Calculated properties

[PBEsol] Ti4MoCo (Cmmm): B_0 = 153 GPa
[r2SCAN+rVV10] Au7Hg (#225): B_0 = 154 GPa
[r2SCAN+U] GeV3O9 (P-1): B_0 = 50 GPa
[r²SCAN] Y3Ni4Ge4 (#71): B_0 = 118 GPa
[r2SCAN+rVV10] InS (indium(II) sulfide) (#166): B_0 = 32 GPa
[r²SCAN] Fe3Ir2 (#139): B_0 = 228 GPa
[r²SCAN] Y3Tl (Pm-3m): B_0 = 49 GPa
[r²SCAN] CaCo3Si2 (Imma): B_0 = 145 GPa
[r²SCAN] Zr5Al2C3 (R-3m): B_0 = 142 GPa
[r²SCAN] Zn2GeO4 (zinc orthogermanate) (#62): B_0 = 67 GPa [measured: Zn2GeO4 (R-3): bulk modulus 117.8 GPa (powder, 295 K, synchrotron X-ray diffraction in a diamond anvil cell)]
[r²SCAN] Ag4CdSi2S7 (#9): B_0 = 52 GPa
[r²SCAN] La3Al4Si6 (#164): B_0 = 78 GPa
[r²SCAN] Y3Mg2CrS8 (#166): B_0 = 68 GPa
[r²SCAN] Zr6O (#163): B_0 = 117 GPa
[PBEsol] Ag40Au15Al (#1): B_0 = 132 GPa
[r²SCAN] Ta4N5 (#87): B_0 = 313 GPa
[r2SCAN+D4] 4H(a)-tantalum(IV) selenide: B_0 = 42 GPa [measured: TaSe2 (phase not stated): bulk modulus 44 GPa]
[r²SCAN] ordered Hf1.5Ti0.5N (#12): B_0 = 196 GPa
[r2SCAN+rVV10] La2AlGe2 (Immm): B_0 = 72 GPa
[r2SCAN+rVV10] SrMo2O5(SeO3)2 (#2): B_0 = 42 GPa
[r²SCAN] NaAu3Ge (#205): B_0 = 78 GPa
[r2SCAN+rVV10] K4BaI6 (#63): B_0 = 14 GPa
[r²SCAN] Sc6Ir7Ga16 (#225): B_0 = 145 GPa
[r2SCAN+rVV10] Re3Ni (#59): B_0 = 368 GPa
[r2SCAN+rVV10] αII-oxovanadium(V) phosphate: B_0 = 56 GPa
[r2SCAN+U] Sr16V7SiO32 (P-1): B_0 = 135 GPa
[r²SCAN] YNb2O6 (#12): B_0 = 135 GPa
[r²SCAN] Pd5Se8 (#216): B_0 = 62 GPa
[r²SCAN] MgZr2Ga2 (P4/mbm): B_0 = 105 GPa
[r²SCAN] C15 HfW2 (Fd-3m): B_0 = 231 GPa
[r²SCAN] Y4HfN5 (#71): B_0 = 189 GPa
[r2SCAN+rVV10] KAgBi2O4 (#12): B_0 = 39 GPa